Calculated properties

formula, space group, system, method, remark, result, experiment
Ca2HfZrSb4, P2/m, "Se substituting for Sb (next to 3 Ca, 1 Hf and 2 Zr), 1 in 16", v2-sregTM, -, density of states within about 0.4 eV of the Fermi energy 0.279 states/eV per atom, -
FeV3Ti2, #166, "Mn_Ti defect, 1 of 8 replaced", r2SCAN+rVV10, doubtful, net magnetic moment of the simulation cell (spin only) 0.956 Bohr magnetons, -
Ga5InPAs5, #3, "Te_As defect (site 3 of 3), 1 of 10 replaced", DFT (PBEsol), doubtful, energy of substitution 0.73 eV, -
GaVHf, #129, "(100) surface plane, 9.2 Å thick film", DFT (PBEsol), -, work function φ 3.98 eV, -
L12 Pt3Mg, -, -, r2SCAN meta-GGA, -, ΔE_f -0.63 eV per atom, "formation enthalpy = -178 kJ/mol (at 298 K, by solution calorimetry)"
Sb2Se2Te, #160, -, r2SCAN+rVV10, -, a 4.117 angstrom; c-axis lattice parameter 29.58 angstrom, "a = 4.112, c = 29.495 Å (diffraction)"
AgAl2Te4, P-42m, -, HSE03, -, density of states within about 0.4 eV of the Fermi energy 0.384 states/eV per atom, -
Sc4C2SbP, #187, "Bi_Sb defect, 1 of 4 replaced", HSE06 hybrid DFT, doubtful: it includes the strain energy of another functional's geometry, energy of substitution 0.21 eV, -
Ti3Hf2C4, #12, "O_C defect (next to 1 Hf and 5 Ti), 1 of 12 replaced", N12, doubtful: it includes the strain energy of another functional's geometry, energy of substitution -4.04 eV, -
In2Ga4PAs5, Cm, -, M05-2X, -, calculated widest gap in the density of states around E_F 3.277 eV; calculated occupied-unoccupied gap 3.277 eV, -
PtIr3Zr2Si4, #115, -, DFT (PBEsol), -, density of states within about 0.4 eV of the Fermi energy 0.388 states/eV per atom, -
PtCaSr, #216, "neutral V_Ca defect, 48-atom supercell, elemental reference states", DFT-LDA, doubtful: it includes the strain energy of another functional's geometry, defect formation energy 1.26 eV, -
ordered Hf0.5Zr1.5C, #164, -, DFT-LDA, -, density of states within about 0.4 eV of the Fermi energy 0.826 states/eV per atom, -
VNb2HfC4, #139, -, DFT (PBEsol), without LO-TO splitting, ω_max(Γ) 659 1/cm, -
Y3Cu2In3, P-62m, "(10-10) surface, 19.4 Å film", HSE06 hybrid DFT, doubtful: it includes the strain energy of another functional's geometry, E_surf 1.35 J/m2, -
Au2Sr3Ge2, #12, -, r2SCAN meta-GGA, -, a 11.35 angstrom; unit-cell edge length b 4.709 angstrom; c-axis lattice parameter 7.761 angstrom; ρ_calc 6.825 g/cm³; average nearest-neighbor distance 2.865 angstrom; conventional-cell β 109.8 °, -
Cd3SSeTe, P63mc, "P substituting for S, 1 in 6", r2SCAN meta-GGA, -, energy of substitution 2.11 eV, -
Ca5Ge3H, #69, "Si_Ge defect (9-fold site), 1 of 12 replaced", PET-MAD-S 1.6 (machine-learned potential), -, energy of substitution 0.41 eV, -
Ga5BAs6, #6, -, r2SCAN meta-GGA, -, onset energy of strong light absorption (abs. coeff. 10/μm) 2.207 eV; reflectivity at 589 nm 36.66 %; optical constant n at 589 nm 4.037; extinction coefficient k at 589 nm 0.352; optical constant n at 193 nm 1.385; extinction coefficient k at 193 nm 2.786, -
inverse Heusler CoFe2Si, #216, "(110) surface plane, 3.9 Å thick film", HISS, -, density of states within about 0.2 eV of the Fermi energy 0.175 states/eV per atom; spin polarization near the Fermi level 27.26 %; maximum local spin moment 3.300 Bohr magnetons, -
Fe2MnScC, #123, -, HSE06 hybrid DFT, -, net spin moment 1.50 μB per atom, -
InZnAsSe, #160, -, HSE06 hybrid DFT, -, ΔE_f -0.57 eV per atom, -
Mo3ZrC2N2, #12, "(010) surface plane, 4.4 Å thick film", r2SCAN meta-GGA, -, E_surf 2.70 J/m2, -
Hf2Al2Ti2C5, #166, "neutral Hf_Al defect, 33-atom supercell, elemental reference states", DFT (PBEsol), -, defect formation energy 0.43 eV, -